## AgCuAu<sub>2</sub>Sc<sub>2</sub> (space group I4/mmm)
r²SCAN results
DOS near E<sub>F</sub> (about ±0.4 eV): 0.345 states/eV per atom
highest Γ-point phonon frequency of the simulation cell: 245.5 cm^-1
ΔH<sub>mix</sub> relative to ScAuAg (P4/mmm) and ScAuCu (P4/mmm): 13.70 meV/atom

## TlHgAs<sub>3</sub>O<sub>6</sub> (space group R3)
HSE results
formation energy from the elements: -0.97 eV per atom

## ordered Ga<sub>0.75</sub>Al<sub>0.25</sub>P<sub>0.75</sub>As<sub>0.25</sub> (space group Cm)
HSE results
calculated band-gap energy: 2.09 eV

## KMg<sub>4</sub>SbBi<sub>2</sub> (space group P4/mmm)
GGA-PBEsol results
remark: doubtful: two programs disagree under PBEsol
average ε<sub>∞</sub>: 11.44
zero-frequency electronic refractive index (directional average): 3.383

## Ba2Cu2HfSe4S (space group Cm)
HISS results
harmonic mean of the directional hole effective masses: 0.454 m₀
ΔH<sub>mix</sub> relative to Ba<sub>2</sub>Cu<sub>2</sub>HfS<sub>5</sub> (C2/m) and Ba<sub>2</sub>Cu<sub>2</sub>HfSe<sub>5</sub> (C2/m): 8.356 meV/atom

## HfLu<sub>2</sub>O<sub>5</sub> (space group C2/c)
AK13 results
electron band mass: 1.82 m₀

## H-phase AlTi<sub>2</sub>N, +2.25% shear strain between [0001] and [11-20]
GGA-PBEsol results
DOS near E<sub>F</sub> (about ±0.2 eV): 0.456 states/eV per atom
energy relative to the unstrained structure: 2.746 meV/atom
shearing stress: 3.046 GPa

## W<sub>2</sub>ScSi<sub>2</sub> (space group P4/mbm)
r²SCAN+SOC results
formation energy from the elements: -0.25 eV per atom

## Al<sub>3</sub>Co<sub>2</sub>Ni (space group P4/mmm)
HSE12s results
lowest q = 0 optical phonon frequency ν<sub>opt</sub> (minus sign if imaginary): 154.1 cm^-1

## ordered CaIn<sub>0.5</sub>Ga<sub>0.5</sub>P (space group P4mm), at 3 GPa
HSE results
remark: without LO-TO splitting
ω<sub>max</sub>(Γ): 393 cm^-1

## AgInCl4 (space group I-4)
GGA-PBEsol results
electron band mass: 0.51 m₀

## Cs4GaBr5 (space group I4)
GGA-PBEsol results
remark: without LO-TO splitting
ω<sub>max</sub>(Γ): 132 cm^-1

## MoW<sub>3</sub>SO<sub>7</sub> (space group Pm)
rVV10 results
bulk modulus K: 95 GPa

## SnPb<sub>4</sub>S<sub>3</sub>Te<sub>2</sub> (space group Imm2)
DFT-LDA results
V/N: 27.8 Å³/atom

## Ba2PtAu (space group Amm2)
HSE results
remark: without LO-TO splitting
ω<sub>max</sub>(Γ): 105 cm^-1

## V<sub>3</sub>HfC<sub>4</sub> (space group Pm-3m)
PET-OMAD-S (machine-learned potential) results
V/N: 9.7 Å³/atom

## Ga<sub>2</sub>AgPd<sub>2</sub>Sc (space group P-3m1)
HSE results
calculated band-gap energy: 0.00 eV

## Al<sub>3</sub>AuSc<sub>2</sub> (space group Pmm2)
r²SCAN results
DOS near E<sub>F</sub> (about ±0.2 eV): 0.528 states/eV per atom
unscreened plasma energy averaged over polarisation directions: 4.145 eV
mean ρ<sub>0</sub> × λ over crystal directions: 14.43 10⁻¹⁶ Ω m²

## 4H-zinc(II) sulfide, +2% uniaxial strain along [11-20]
r²SCAN results
V/N: 19.7 Å³/atom
experiment: unstrained ZnS (4-layer polytype, P63mc): volume = 19.81 Å³/atom (diffraction)

## BiZrSc (space group P4/nmm)
MACE-MPA-0 (machine-learned potential) results
bulk modulus K: 71 GPa

## ordered Cd<sub>0.75</sub>Hg<sub>0.25</sub>Te (space group R3m), +2.25% uniaxial strain along [1-100], other dimensions held
evGW0@r²SCAN results
calculated minimum direct energy gap: 0.925 eV
experiment: Cd0.75Hg0.25Te (alloy, F-43m): optical gap = 1.03 eV (film, electrodeposited, annealed at 300 C, optical absorption)

## HfRhNiCu (space group Pmmm)
DFT-LDA results
formation energy from the elements: -0.59 eV per atom

## InCoIrSc (space group F-43m)
RPA@PBEsol results
remark: doubtful: it includes the strain energy of another functional's geometry
formation energy from the elements: -0.49 eV per atom

## Sn<sub>2</sub>Te<sub>3</sub> (space group P-3m1)
DFT-LDA results
V/N: 30.8 Å³/atom

## Mg2GeO4 (space group Fd-3m)
GGA-PBEsol results
isotropic average of the lattice thermal conductivity tensor at 300 K: 32.54 W/mK
average lattice thermal conductivity of the isotopically pure crystal at 300 K: 33.92 W/mK

## NiAgCu2 (space group I-4m2)
EAM (force field) results
V/N: 13.3 Å³/atom

## Sr3Be3SbAs2H3 (space group R3)
GGA-PBEsol results
electron band mass: 0.63 m₀

## RuOsSb<sub>4</sub> (space group P2/m)
r²SCAN results
formation energy from the elements: -0.19 eV per atom

## Rh<sub>2</sub>IrV (space group P4/mmm)
HSE results
calculated band-gap energy: 0.00 eV

## CaHOBr (space group P63mc), on the lattice of SrHOBr
r²SCAN results
total (electronic + ionic) dielectric constant: 9.2

## Mo<sub>3</sub>Nb<sub>2</sub>Al (space group Cmmm)
r²SCAN results
V/N: 16.2 Å³/atom

## sodium bismuth tetrafluoride (space group P4/mmm)
GGA-PBEsol results
remark: doubtful: two programs disagree under PBEsol
total (electronic + ionic) dielectric constant: 21.9